Computed values

Compound & Space group & System & observed & Theory & Result \\
\hline
TiTaRe₂ & P4mm, No. 99 & - & - & PBEsol & ρ0λ averaged over transport directions 9.925 10⁻¹⁶ Ω m²; basal-plane ρλ 9.508 10⁻¹⁶ Ω m²; ρλ figure of merit for c-axis transport 10.88 10⁻¹⁶ Ω m²; Poisson's ratio from the Hill-averaged bulk and shear moduli 0.311; longitudinal sound velocity vl (polycrystalline) 5.033 km/s; transverse acoustic velocity vT in polycrystalline form 2.635 km/s \\
GaAuPdSn & P3m1 & - & - & PBEsol & ρ0λ averaged over transport directions 9.692 10⁻¹⁶ Ω m²; basal-plane ρλ 9.242 10⁻¹⁶ Ω m²; ρλ figure of merit for c-axis transport 10.74 10⁻¹⁶ Ω m²; Poisson's ratio from the Hill-averaged bulk and shear moduli 0.433 \\
Nb₂CSi & P6̄m2, No. 187 & - & - & r2SCAN & ρ0λ averaged over transport directions 20.96 10⁻¹⁶ Ω m²; basal-plane ρλ 17.30 10⁻¹⁶ Ω m²; ρλ figure of merit for c-axis transport 36.27 10⁻¹⁶ Ω m²; Poisson's ratio from the Hill-averaged bulk and shear moduli 0.343; longitudinal sound velocity vl (polycrystalline) 6.751 km/s; transverse acoustic velocity vT in polycrystalline form 3.297 km/s \\
MoGeC2 & R3m & - & - & PBEsol & ρ0λ averaged over transport directions 19.83 10⁻¹⁶ Ω m²; basal-plane ρλ 15.18 10⁻¹⁶ Ω m²; ρλ figure of merit for c-axis transport 51.28 10⁻¹⁶ Ω m²; Poisson's ratio from the Hill-averaged bulk and shear moduli 0.317; longitudinal sound velocity vl (polycrystalline) 6.897 km/s; transverse acoustic velocity vT in polycrystalline form 3.570 km/s \\
TiHfCN & P4/mmm, No. 123 & - & TiHfCN (alloy, Fm-3m): Poisson's ratio 0.21 (sound velocity) & PBEsol & ρ0λ averaged over transport directions 10.14 10⁻¹⁶ Ω m²; basal-plane ρλ 10.41 10⁻¹⁶ Ω m²; ρλ figure of merit for c-axis transport 9.632 10⁻¹⁶ Ω m²; Poisson's ratio from the Hill-averaged bulk and shear moduli 0.208; longitudinal sound velocity vl (polycrystalline) 7.419 km/s; transverse acoustic velocity vT in polycrystalline form 4.506 km/s \\
TiNbSi & P3m1 & - & - & r2SCAN & ρ0λ averaged over transport directions 11.70 10⁻¹⁶ Ω m²; basal-plane ρλ 10.10 10⁻¹⁶ Ω m²; ρλ figure of merit for c-axis transport 17.15 10⁻¹⁶ Ω m²; Poisson's ratio from the Hill-averaged bulk and shear moduli 0.376; longitudinal sound velocity vl (polycrystalline) 5.672 km/s; transverse acoustic velocity vT in polycrystalline form 2.532 km/s \\
PtAgCu₂ & I4̄m2, No. 119 & - & - & r2SCAN & ρ0λ averaged over transport directions 9.544 10⁻¹⁶ Ω m²; basal-plane ρλ 9.586 10⁻¹⁶ Ω m²; ρλ figure of merit for c-axis transport 9.461 10⁻¹⁶ Ω m²; Poisson's ratio from the Hill-averaged bulk and shear moduli 0.406 \\
delta′-NbN & P6₃/mmc, No. 194 & - & NbN (hexagonal epsilon-NbN, P63/mmc): Poisson's ratio 0.272 (ceramic, 300 K, ultrasonic interferometry), longitudinal speed of sound 8.77 km/s (ceramic, 300 K, ultrasonic interferometry), transverse speed of sound 4.91 km/s (ceramic, 300 K, ultrasonic interferometry) & r2SCAN & ρ0λ averaged over transport directions 25.08 10⁻¹⁶ Ω m²; basal-plane ρλ 28.73 10⁻¹⁶ Ω m²; ρλ figure of merit for c-axis transport 20.00 10⁻¹⁶ Ω m²; Poisson's ratio from the Hill-averaged bulk and shear moduli 0.238; longitudinal sound velocity vl (polycrystalline) 8.600 km/s; transverse acoustic velocity vT in polycrystalline form 5.043 km/s \\
TaMoC2 & P-6m2 & - & - & r2SCAN & ρ0λ averaged over transport directions 10.73 10⁻¹⁶ Ω m²; basal-plane ρλ 8.519 10⁻¹⁶ Ω m²; ρλ figure of merit for c-axis transport 22.34 10⁻¹⁶ Ω m²; Poisson's ratio from the Hill-averaged bulk and shear moduli 0.260; longitudinal sound velocity vl (polycrystalline) 7.143 km/s; transverse acoustic velocity vT in polycrystalline form 4.071 km/s \\
WMoCGe & P3m1, No. 156 & - & - & PBEsol & ρ0λ averaged over transport directions 15.05 10⁻¹⁶ Ω m²; basal-plane ρλ 19.31 10⁻¹⁶ Ω m²; ρλ figure of merit for c-axis transport 10.44 10⁻¹⁶ Ω m²; Poisson's ratio from the Hill-averaged bulk and shear moduli 0.253; longitudinal sound velocity vl (polycrystalline) 6.437 km/s; transverse acoustic velocity vT in polycrystalline form 3.701 km/s \\
TiHfCP & P4/mmm, No. 123 & - & - & PBEsol & ρ0λ averaged over transport directions 11.65 10⁻¹⁶ Ω m²; basal-plane ρλ 13.10 10⁻¹⁶ Ω m²; ρλ figure of merit for c-axis transport 9.542 10⁻¹⁶ Ω m²; Poisson's ratio from the Hill-averaged bulk and shear moduli 0.226; longitudinal sound velocity vl (polycrystalline) 6.529 km/s; transverse acoustic velocity vT in polycrystalline form 3.886 km/s \\
TiTaRu₂ & P4/mmm, No. 123 & - & - & PBEsol & ρ0λ averaged over transport directions 9.406 10⁻¹⁶ Ω m²; basal-plane ρλ 10.59 10⁻¹⁶ Ω m²; ρλ figure of merit for c-axis transport 7.689 10⁻¹⁶ Ω m²; Poisson's ratio from the Hill-averaged bulk and shear moduli 0.347; longitudinal sound velocity vl (polycrystalline) 5.499 km/s; transverse acoustic velocity vT in polycrystalline form 2.665 km/s \\
NbTa₃ & P4/mmm, No. 123 & - & - & r2SCAN & ρ0λ averaged over transport directions 4.364 10⁻¹⁶ Ω m²; basal-plane ρλ 4.458 10⁻¹⁶ Ω m²; ρλ figure of merit for c-axis transport 4.188 10⁻¹⁶ Ω m²; Poisson's ratio from the Hill-averaged bulk and shear moduli 0.364; longitudinal sound velocity vl (polycrystalline) 4.318 km/s; transverse acoustic velocity vT in polycrystalline form 1.997 km/s \\
Nb2RuCu & I4/mmm & - & - & r2SCAN & ρ0λ averaged over transport directions 8.269 10⁻¹⁶ Ω m²; basal-plane ρλ 8.077 10⁻¹⁶ Ω m²; ρλ figure of merit for c-axis transport 8.681 10⁻¹⁶ Ω m²; Poisson's ratio from the Hill-averaged bulk and shear moduli 0.399 \\
TaWC & P3m1, No. 156 & - & - & r2SCAN & ρ0λ averaged over transport directions 11.01 10⁻¹⁶ Ω m²; basal-plane ρλ 11.63 10⁻¹⁶ Ω m²; ρλ figure of merit for c-axis transport 9.946 10⁻¹⁶ Ω m²; Poisson's ratio from the Hill-averaged bulk and shear moduli 0.257; longitudinal sound velocity vl (polycrystalline) 5.778 km/s; transverse acoustic velocity vT in polycrystalline form 3.305 km/s \\
ZrTaGe₂ & P4/mmm, No. 123 & - & - & PBEsol & ρ0λ averaged over transport directions 13.85 10⁻¹⁶ Ω m²; basal-plane ρλ 14.49 10⁻¹⁶ Ω m²; ρλ figure of merit for c-axis transport 12.72 10⁻¹⁶ Ω m²; Poisson's ratio from the Hill-averaged bulk and shear moduli 0.313; longitudinal sound velocity vl (polycrystalline) 4.870 km/s; transverse acoustic velocity vT in polycrystalline form 2.540 km/s \\
NbIr & P4/mmm & - & - & optB86b-vdW & ρ0λ averaged over transport directions 5.815 10⁻¹⁶ Ω m²; basal-plane ρλ 5.666 10⁻¹⁶ Ω m²; ρλ figure of merit for c-axis transport 6.135 10⁻¹⁶ Ω m²; Poisson's ratio from the Hill-averaged bulk and shear moduli 0.316; longitudinal sound velocity vl (polycrystalline) 5.330 km/s; transverse acoustic velocity vT in polycrystalline form 2.762 km/s \\
IrRhAl₂ & P4/mmm, No. 123 & 1/1 SL & - & PBEsol & ρ0λ averaged over transport directions 19.36 10⁻¹⁶ Ω m²; basal-plane ρλ 19.20 10⁻¹⁶ Ω m²; ρλ figure of merit for c-axis transport 19.69 10⁻¹⁶ Ω m²; Poisson's ratio from the Hill-averaged bulk and shear moduli 0.300; longitudinal sound velocity vl (polycrystalline) 5.816 km/s; transverse acoustic velocity vT in polycrystalline form 3.107 km/s \\
TiVCN & P3m1 & - & - & PBEsol & ρ0λ averaged over transport directions 17.23 10⁻¹⁶ Ω m²; basal-plane ρλ 23.41 10⁻¹⁶ Ω m²; ρλ figure of merit for c-axis transport 11.28 10⁻¹⁶ Ω m²; Poisson's ratio from the Hill-averaged bulk and shear moduli 0.281; longitudinal sound velocity vl (polycrystalline) 9.431 km/s; transverse acoustic velocity vT in polycrystalline form 5.209 km/s \\
TiW2 & I4/mmm & - & - & PBEsol & ρ0λ averaged over transport directions 6.669 10⁻¹⁶ Ω m²; basal-plane ρλ 5.444 10⁻¹⁶ Ω m²; ρλ figure of merit for c-axis transport 12.13 10⁻¹⁶ Ω m²; Poisson's ratio from the Hill-averaged bulk and shear moduli 0.370; longitudinal sound velocity vl (polycrystalline) 4.622 km/s; transverse acoustic velocity vT in polycrystalline form 2.096 km/s \\
bct Sn & I4/mmm, No. 139 & - & Sn (I41/amd): longitudinal speed of sound 3300 m/s (293 K), transverse speed of sound 1.67 km/s (polycrystal, 295 K); Sn (tetragonal, I41/amd): Poisson's ratio 0.33 (298 K) & RPBE & ρ0λ averaged over transport directions 6.811 10⁻¹⁶ Ω m²; basal-plane ρλ 6.635 10⁻¹⁶ Ω m²; ρλ figure of merit for c-axis transport 7.194 10⁻¹⁶ Ω m²; Poisson's ratio from the Hill-averaged bulk and shear moduli 0.437; longitudinal sound velocity vl (polycrystalline) 2.481 km/s; transverse acoustic velocity vT in polycrystalline form 0.830 km/s \\
TaAlRu₂ & P4/mmm, No. 123 & - & - & PBEsol & ρ0λ averaged over transport directions 24.96 10⁻¹⁶ Ω m²; basal-plane ρλ 20.10 10⁻¹⁶ Ω m²; ρλ figure of merit for c-axis transport 48.33 10⁻¹⁶ Ω m²; Poisson's ratio from the Hill-averaged bulk and shear moduli 0.277; longitudinal sound velocity vl (polycrystalline) 5.952 km/s; transverse acoustic velocity vT in polycrystalline form 3.303 km/s \\
TiNbAl₂ & I4/mmm, No. 139 & - & - & PBEsol & ρ0λ averaged over transport directions 10.15 10⁻¹⁶ Ω m²; basal-plane ρλ 10.96 10⁻¹⁶ Ω m²; ρλ figure of merit for c-axis transport 8.858 10⁻¹⁶ Ω m²; Poisson's ratio from the Hill-averaged bulk and shear moduli 0.303 \\
RuAgPt₂ & P3m1, No. 156 & - & - & r2SCAN & ρ0λ averaged over transport directions 7.756 10⁻¹⁶ Ω m²; basal-plane ρλ 6.501 10⁻¹⁶ Ω m²; ρλ figure of merit for c-axis transport 12.63 10⁻¹⁶ Ω m²; Poisson's ratio from the Hill-averaged bulk and shear moduli 0.362; longitudinal sound velocity vl (polycrystalline) 4.352 km/s; transverse acoustic velocity vT in polycrystalline form 2.022 km/s \\